Computed values

Within PET-OMat-S (machine-learned potential), BeZn3S3Se (P3m1) (remark: without LO-TO splitting) is found to have a maximum zone-center phonon frequency (no LO-TO splitting) of 519 1/cm.
Within r2SCAN, cubic Laves phase SrPd<sub>2</sub> (Fd-3m) is found to have a density of states N(E) averaged over approximately E<sub>F</sub> ± 0.2 eV of 0.371 states/eV per atom.
Within LDA, MnNi<sub>2</sub>Si (Fm-3m) is found to have a density of states N(E) averaged over approximately E<sub>F</sub> ± 0.2 eV of 0.651 states/eV per atom, an average Fermi velocity of 4.040 10⁵ m/s, a spin polarization near the Fermi level of -30.66 % and a largest atomic spin magnetic moment of 3.385 μB.
Within PBE, ZrC (P63/mmc) (started as NiAs type) is found to have a volumetric mass density of 6.212 g/cm³, an average nearest-neighbor distance of 2.402 Å, a unit-cell parameter a of 3.302 Å, a lattice constant c of 5.846 Å and a minimum distance from Zr to any other atom of 2.402 Å. Experimentally, ZrC (B1, Fm-3m) has a density of 6.46 g/cm³ (directly measured density).
BaAl<sub>2</sub>ZrO<sub>6</sub> (R32) was studied in PBEsol, where its unit-cell parameter a equals 5.334 Å, its lattice constant c equals 13.08 Å, its volumetric mass density equals 5.850 g/cm³, its average nearest-neighbor distance equals 1.990 Å, its shortest Ba–X distance (X in the first shell) equals 2.482 Å and its largest Ba–ligand distance in the first coordination shell equals 2.852 Å.
Within r2SCAN, WSe<sub>3</sub> (P6/mmm) is found to have a density of states N(E) averaged over approximately E<sub>F</sub> ± 0.4 eV of 0.668 states/eV per atom.
ZnSnPAs (I2<sub>1</sub>2<sub>1</sub>2<sub>1</sub>) (-2% (001) biaxial strain) was studied in PBE, where its volume per atom equals 24 Å³ per atom.
Within PBEsol, KSc<sub>2</sub>CuO<sub>4</sub> (C2/m) (at 4 GPa) (remark: doubtful) is found to have a lattice constant c of 5.426 Å and a largest Sc–ligand distance in the first coordination shell of 2.164 Å.
Within r2SCAN, InGa2BN4 (P3m1) is found to have a volume per atom of 11 Å³ per atom.
Within PET-OMat-S (machine-learned potential), SnSiC<sub>2</sub> (P6<sub>3</sub>mc) is found to have a frequency of the lowest Γ-point optical mode (negative values denote imaginary frequencies) of 83.27 1/cm.
InGaSe<sub>2</sub> (R3m) was studied in revPBE, where its calculated minimum vertical band gap equals 0.419 eV.
Ga<sub>3</sub>PAsSb (Cm) was studied in PBE, where its volumetric mass density equals 4.909 g/cm³, its average nearest-neighbor distance equals 2.468 Å, its unit-cell parameter a equals 13.62 Å, its unit-cell edge length b equals 4.121 Å, its lattice constant c equals 11.63 Å and its lattice angle β of the conventional cell equals 115.1 °.
Within MS2, CsCl-type PdMg is found to have a volume per atom of 16 Å³ per atom. Measurements on it find a volume of 15.78 Å³/atom (diffraction).
Within PBE, Sr<sub>2</sub>SbVO<sub>6</sub> (Pm) (under uniaxial strain of -2% in the [100] direction) is found to have a unit-cell parameter a of 3.805 Å, a unit-cell edge length b of 6.199 Å, a lattice constant c of 7.134 Å, a volumetric mass density of 4.541 g/cm³, an average nearest-neighbor distance of 1.996 Å and a shortest Sr–X distance (X in the first shell) of 2.523 Å.
Within HSE06@PBE, Na<sub>2</sub>TaNbO<sub>6</sub> (R3) is found to have a calculated energy gap of 4.5 eV.
CsFeV2O7 (P2/c) was studied in PBE+U, where its E<sub>f</sub> equals -2.2 eV atom⁻¹.